According to MACE-MPA-0 (machine-learned potential), ScCu [Pm-3m] (fixed ScAg cell) has an isotropic shear modulus μ (Hill approximation) of 31.29 GPa, a VRH Young's modulus of 75.89 GPa, a C11 of 83.94 GPa, a C12 of 24.09 GPa, a C44 of 32.23 GPa and a ν_VRH of 0.213.
At the PET-MAD-S 1.6 (machine-learned potential) level, TaNb2ZrN4 [R3m] shows an isotropic shear modulus μ (Hill approximation) of 99.15 GPa, a VRH Young's modulus of 261.2 GPa, a C11 of 357.9 GPa, a C12 of 160.3 GPa, a C13 of 190.7 GPa and a C33 of 346.0 GPa.
According to LDA, layered LiCoO2 [R-3m] has an isotropic shear modulus μ (Hill approximation) of 97.52 GPa, a VRH Young's modulus of 246.3 GPa, a C11 of 395.1 GPa, a C12 of 125.7 GPa and a C13 of 84.01 GPa. As measured, it has a shear modulus of 80 GPa (pulse-echo ultrasound) and a Young's modulus of 198 GPa (pulse-echo ultrasound).
At the MACE-MPA-0 (machine-learned potential) level, Mn3Cu3HgAl5 [P4mm] shows an isotropic shear modulus μ (Hill approximation) of 34.91 GPa, a VRH Young's modulus of 94.20 GPa, a C11 of 158.6 GPa, a C12 of 79.73 GPa, a C13 of 101.0 GPa and a C33 of 99.51 GPa.
At the LDA level, ε-GaTe [P-6m2] shows an isotropic shear modulus μ (Hill approximation) of 17.25 GPa, a VRH Young's modulus of 42.82 GPa, a C11 of 80.34 GPa, a C12 of 23.32 GPa and a C13 of 11.83 GPa.
At the PBEsol level, SrBiO2I [Cmcm] shows an isotropic shear modulus μ (Hill approximation) of 22.95 GPa, a VRH Young's modulus of 58.11 GPa, a ν_VRH of 0.266, a longitudinal sound velocity v_l (polycrystalline) of 3.271 km/s and a polycrystalline transverse sound velocity of 1.847 km/s.
According to PET-OMat-S (machine-learned potential), Hf3NbFe8 [P3m1] has an isotropic shear modulus μ (Hill approximation) of 63.18 GPa, a VRH Young's modulus of 159.4 GPa, a C11 of 189.9 GPa, a C12 of 56.86 GPa, a C13 of 71.36 GPa and a C33 of 232.2 GPa.
At the PBE level, Al4P3Bi [Amm2] shows an isotropic shear modulus μ (Hill approximation) of 36.98 GPa, a VRH Young's modulus of 93.42 GPa, a ν_VRH of 0.263, a longitudinal sound velocity v_l (polycrystalline) of 5.631 km/s, a polycrystalline transverse sound velocity of 3.193 km/s and a Debye characteristic temperature from elastic data of 369.3 K.
According to GFN1-xTB (tight binding), ordered InP0.5As0.5 [Pm] (Pm configuration, 44% heteroatomic pairs) has an isotropic shear modulus μ (Hill approximation) of 18.61 GPa, a VRH Young's modulus of 50.61 GPa, a ν_VRH of 0.359, a Vickers hardness (empirical model) of 2.810 GPa, a longitudinal sound velocity v_l (polycrystalline) of 4.075 km/s and a polycrystalline transverse sound velocity of 1.908 km/s.
At the SevenNet-l3i5 (machine-learned potential) level, hcp Ir shows an isotropic shear modulus μ (Hill approximation) of 111.1 GPa, a VRH Young's modulus of 301.2 GPa, an energy relative to fcc of -9.67 meV per atom, a ν_VRH of 0.355, a longitudinal sound velocity v_l (polycrystalline) of 4.749 km/s and a polycrystalline transverse sound velocity of 2.251 km/s. As measured, Ir (Fm-3m) has a Poisson's ratio of 0.26. As measured, Ir (cubic, Fm-3m) has a transverse speed of sound of 3.14 km/s (0 K). As measured, Ir (fcc, Fm-3m) has a shear modulus of 209 GPa, a Young's modulus of 528 GPa (293 K) and a longitudinal speed of sound of 5380 m/s (293 K).
According to SevenNet-0 (machine-learned potential), Zr2VCN2 [P-3m1] has an isotropic shear modulus μ (Hill approximation) of 53.72 GPa, a VRH Young's modulus of 151.2 GPa, a C11 of 344.2 GPa, a C12 of 223.6 GPa, a C13 of 229.8 GPa and a C33 of 390.0 GPa.
According to PET-OMat-S (machine-learned potential), Rh4SnAs [R-3m] has an isotropic shear modulus μ (Hill approximation) of 40.35 GPa, a VRH Young's modulus of 111.9 GPa, a C11 of 207.6 GPa, a C12 of 141.8 GPa, a C13 of 143.1 GPa and a C33 of 210.2 GPa.